Simulation summary

When a Cr-for-Cu substitution in a sheet of CuGeO3 (1/6 substitution) is calculated with DFT (r2SCAN), the lattice parameter a is 2.946 angstrom, the cell parameter along the b axis is 10.90 angstrom, the vertical height h between the lowest and highest atoms is 6.356 angstrom, the ⟨d_NN⟩ (dopant site, 4-fold coordination) is 1.954 angstrom and the areal strain based on area per atom is -1.039 %.
When Cs2TaBr2Cl2I2 (space group Fmmm, orthorhombic) is calculated with HSE12s (remark: doubtful: a missing or small moment may come from starting with too little spin, or none), the calculated band gap E_g is 0.00 eV.
When a two-dimensional crystal of Pd5SnTe2 (space group I4/mmm, tetragonal) (1-layer) is calculated with r²SCAN+D3(BJ)-ATM+SOC, the ΔH_f is -0.39 eV per atom.
When the neutral C interstitial in Ti3B2 (space group P4/mbm, tetragonal) (supercell of 30 atoms, under boron-rich conditions) is calculated with DFT (r2SCAN), the defect formation energy is -0.42 eV.
We ran AM05 on a Ga-for-Si substitution in wurtz-stannite Ag2CdSiS4 (1/4 substitution) (remark: doubtful: it includes the strain energy of another functional's geometry) and found that its ΔE_sub is 0.83 eV.
We ran DFT (r2SCAN) on a Ga-for-Mg substitution in MgCdSSe (space group P4/mmm, tetragonal) (1/8 substitution) and found that its average DOS within approximately ±0.4 eV of the Fermi level is 0.093 states/eV per atom.
We ran PBEsol0 on a Cl-for-Te substitution in stannite Cu2HgSiTe4 (space group I-42m, tetragonal) (1/16 substitution) and found that its calculated largest spacing between adjacent energy levels near the Fermi level is 1.066 eV, its calculated E_gap (HOMO-LUMO) is 1.066 eV, its net magnetic moment of the simulation cell (spin only) is 1 μ_B and its largest local magnetic moment (spin contribution) is 0.309 μ_B.
When a Ni-for-Pd substitution in Be12Pd (space group I4/mmm, tetragonal) (1/4 substitution) is calculated with DFT (PBEsol), the average DOS within approximately ±0.4 eV of the Fermi level is 0.167 states/eV per atom.
When a neutral Cd vacancy (site 2 of 3) in PbCd5Se6 (space group R3, rhombohedral) (24-atom supercell, referenced to the pure elements) is calculated with hybrid DFT (HSE06), the defect formation energy is 2.30 eV.
When Nb2IrPdSi2 (space group Pmc21, orthorhombic) is calculated with vdW-DF3-opt1, the average DOS within approximately ±0.4 eV of the Fermi level is 0.503 states/eV per atom.
When CeC3O6H3 (space group R3m, rhombohedral) is calculated with DFT (PBEsol), the lattice parameter a is 10.64 angstrom and the c is 4.066 angstrom. Measurements on it find a = 10.706, c = 4.12 Å (296 K, diffraction).
When a (010)-oriented film of Cr2O3 (approx. thickness 8 Å, Mn instead of the outermost Cr) is calculated with DFT (PBEsol) (remark: doubtful), the spin polarization P close to the Fermi level is 90.39 %.
We ran DFT (r2SCAN) on BaHOBr (010) (space group Pnma, orthorhombic) (t_film = 6.5 Å) and found that its ionization energy is 6.06 eV.
We ran EV93 on BaCuAsS4 (space group I-4) and found that its calculated largest spacing between adjacent energy levels near the Fermi level is 1.289 eV and its calculated E_gap (HOMO-LUMO) is 1.289 eV.
When Hf2ZrTiS8 (space group Pm, monoclinic) is calculated with r²SCAN+D3(BJ), the ΔH_f is -1.80 eV per atom.
When In3Ga2As5 (100) (space group C2, monoclinic) (t_film = 14.0 Å) is calculated with DFT-LDA (remark: doubtful: it includes the strain energy of another functional's geometry), the surface energy per unit area is 1.02 J/m2.
We ran hybrid DFT (HSE06) on a neutral Co vacancy in Co8NiB2Si4 (space group I-42m) (30-atom cell) and found that its average DOS within approximately ±0.4 eV of the Fermi level is 0.402 states/eV per atom.
When KIBr2 (11-20) (space group R-3m, rhombohedral) (t_film = 7.9 Å) is calculated with N12, the electron affinity is 3.61 eV.
When Nb substituting for Mn in PtMn (space group P4/mmm) (1 in 16) is calculated with DFT (PBEsol), the spin polarization P close to the Fermi level is -3.94 %, the net magnetic moment of the simulation cell (spin only) is 3.594 μ_B and the largest local magnetic moment (spin contribution) is 3.574 μ_B.
We ran DFT (r2SCAN) on Zr8N2O3 (110) (space group C2/m, monoclinic) (t_film = 5.5 Å) and found that its average DOS within approximately ±0.2 eV of the Fermi level is 0.777 states/eV per atom.
We ran DFT (PBEsol) on a neutral Sb vacancy (6-fold site) in YPd6Sb4 (space group P-6m2, hexagonal) (33-atom supercell) and found that its average DOS within approximately ±0.4 eV of the Fermi level is 0.479 states/eV per atom.
When Cu2ZnAl2 (100) (space group Pmmn, orthorhombic) (t_film = 8.1 Å) is calculated with DFT (PBEsol), the surface energy per unit area is 1.42 J/m2.
We ran HSEsol on ZnGa4Al5 (110) (space group P2/m, monoclinic) (t_film = 8.1 Å) (remark: doubtful: it includes the strain energy of another functional's geometry) and found that its surface energy per unit area is 0.85 J/m2.
When W3Cr2 (space group P4/mmm, tetragonal) is calculated with DFT (PBEsol), the lowest zone-center optical phonon frequency (negative if imaginary) is 56.13 cm⁻¹.
When an I-for-Te substitution in V2Te (space group P4/nmm, tetragonal) (1/8 substitution) is calculated with r²SCAN+D3(BJ), the lattice parameter a is 3.223 angstrom, the c is 10.36 angstrom, the ⟨d_NN⟩ (dopant site, 9-fold coordination) is 2.984 angstrom and the atomic volume change ΔΩ/Ω_0 is 0.595 %.
When a Ga-for-W substitution in WRh3 (space group P63/mmc, hexagonal) (dopant: Ga, 16.7%) is calculated with TASK, the average DOS within approximately ±0.4 eV of the Fermi level is 0.671 states/eV per atom.
We ran hybrid DFT (HSE06) on YNiIn2 (space group Cmcm, orthorhombic) and found that its average DOS within approximately ±0.4 eV of the Fermi level is 0.359 states/eV per atom.
We ran GW (G₀W₀@r²SCAN) on a Se-for-I substitution in Sr2H2BrI (space group P4mm, tetragonal) (1/8 substitution) and found that its calculated largest spacing between adjacent energy levels near the Fermi level is 3.141 eV and its calculated E_gap (HOMO-LUMO) is 2.168 eV.
We ran hybrid DFT (HSE06) on Ba3CaZn2N2Sb2 (space group Pm, monoclinic) and found that its crystallographic density D_x is 5.203 g/cm3, its average distance from each atom to its closest neighbor is 2.358 angstrom, its lattice parameter a is 7.295 angstrom, its cell parameter along the b axis is 4.291 angstrom, its c is 9.200 angstrom and its angle β between the conventional lattice vectors a and c is 108.8 °.
We ran DFT (r2SCAN) on Sc substituting for Te in a sheet of Te2As2Se (1 in 24) and found that its net magnetic moment of the simulation cell (spin only) is 1 μ_B and its largest local magnetic moment (spin contribution) is 0.224 μ_B.
When a Pb-for-Al substitution in Ta6AlGe (space group Pm-3, cubic) (1/4 substitution) is calculated with hybrid DFT (HSE06), the average DOS within approximately ±0.4 eV of the Fermi level is 0.749 states/eV per atom.
When a (0001)-oriented film of Mn3Co (approx. thickness 8 Å, Ir instead of the outermost Co) is calculated with hybrid DFT (HSE06), the calculated band gap E_g is 0.00 eV.